Hf2ZrS6 in R-3 | vdW-DF-cx | cell volume per atom 21.5 Å3/atom
ordered MgZr$_{0.5}$Ti$_{0.5}$S$_{3}$ in No. 146, uniaxially strained by -3% along [11$\bar{2}$0] | DFT (PBE) | cell volume per atom 20.1 Å3/atom
W3MoSe6Te2 in P3m1, -1.5% biaxial strain in the (0001) plane | PBE+D3(BJ) | cell volume per atom 20.4 Å3/atom
CaAl$_{2}$Ge$_{2}$ in No. 164, uniaxially strained by +1.6% along [0001] | PET-OMAD-S (machine-learned potential) | cell volume per atom 21.4 Å3/atom [lab value: unstrained CaAl2Ge2 (P-3m1): volume 21.68 Å³/atom (293 K, diffraction)]
Nb$_{3}$ZrN$_{4}$ in No. 221 | MACE-MPA-0 (machine-learned potential) | cell volume per atom 11.4 Å3/atom
ordered Zr$_{2}$AlSb$_{0.5}$P$_{0.5}$ in No. 6 | DFT (PBE) | cell volume per atom 19.9 Å3/atom
ordered In$_{0.25}$Ga$_{0.75}$N in No. 221 | GFN1-xTB (tight binding) | cell volume per atom 11.8 Å3/atom
SnTe in R3m | WC | cell volume per atom 31.6 Å3/atom [lab value: SnTe (Fm-3m): volume 31.11 Å³/atom (diffraction)]
Pb$_{2}$SnS$_{2}$Te in No. 71, -1.5% (001) biaxial strain | PET-OMat-S (machine-learned potential) | cell volume per atom 28.4 Å3/atom
GeSb$_{2}$S$_{4}$ in No. 160, uniaxially strained by -1% along [0001] | DFT-LDA | cell volume per atom 21.5 Å3/atom
CdHgSnSe$_{4}$ in No. 82 | PET-OMat-S (machine-learned potential) | cell volume per atom 30.2 Å3/atom
MgZn$_{2}$Se$_{3}$ in No. 44 | MACE-MPA-0 (machine-learned potential) | cell volume per atom 24.9 Å3/atom
InGaS3 in Cm | PET-MAD-S 1.6+D3(BJ) (machine-learned potential) | cell volume per atom 21.1 Å3/atom
ScInGa$_{2}$O$_{6}$ in No. 8, +3% (001) biaxial strain | DFT (PBEsol) | cell volume per atom 12.5 Å3/atom
Cs2OsCl3Br3 in Fmm2 | DFT (PBEsol) | cell volume per atom 30.9 Å3/atom
Ruddlesden-Popper barium orthoplumbate | vdW-DF | cell volume per atom 19.4 Å3/atom [lab value: volume 17.44 Å³/atom (diffraction)]